First-principles data

Calculations on tantalum germanide (TaGe) (F-43m) (at 4 GPa) with SCAN yield a DOS near EF (about ±0.2 eV) of 0.679 states/eV per atom and a Fermi velocity averaged over the Fermi surface of 4.417 10⁵ m/s.
With PBEsol, we obtain for intermetallic FeAl (Pm-3m) (+2% uniaxial strain along [001], other dimensions held) a DOS near EF (about ±0.2 eV) of 1.101 states/eV per atom, a Fermi velocity averaged over the Fermi surface of 3.095 10⁵ m/s, a spin polarisation near the Fermi level of -74.05 %, a highest spin moment of any atom of 0.742 μ_B, a strain energy of 3.912 meV atom⁻¹ and a σ_uniaxial (tensile > 0) of 5.309 GPa. In experiments on unstrained FeAl (Pm-3m), the ordered moment is 0 μB (for Fe).
With PBEsol, we obtain for TaSiC2 (P63mc) (-2.25% uniaxial strain along [1-100]) a DOS near EF (about ±0.2 eV) of 0.370 states/eV per atom, a strain energy of 6.547 meV atom⁻¹ and a σ_uniaxial (tensile > 0) of -7.553 GPa.
Calculations on intermetallic TiTaCoAl3 (Amm2) with LDA yield a DOS near EF (about ±0.2 eV) of 0.427 states/eV per atom.
Calculations on ordered Ag3Sn0.5Ge0.5 (Pmm2) with PBE yield a DOS near EF (about ±0.2 eV) of 0.277 states/eV per atom.
Calculations on intermetallic Ni3Cu3Sn2 (Pm) (at 5 GPa) with PBE yield a DOS near EF (about ±0.2 eV) of 0.470 states/eV per atom.
With SCAN, we obtain for intermetallic CaZn2Cu3 (Cmmm) (+3% uniaxial strain along [100]) (remark: doubtful: the k-mesh, or the interpolation on it, may be too coarse) a DOS near EF (about ±0.2 eV) of 0.419 states/eV per atom.
Calculations on half-Heusler NiMnSb (F-43m) (at 10 GPa) with PBE yield a DOS near EF (about ±0.2 eV) of 0.259 states/eV per atom, a Fermi velocity averaged over the Fermi surface of 7.724 10⁵ m/s, a spin polarisation near the Fermi level of 69.74 % and a highest spin moment of any atom of 3.462 μ_B. In the lab, NiMnSb (F-43m) at ambient pressure shows an ordered moment of 3.85 μB (for Mn, XMCD sum rules).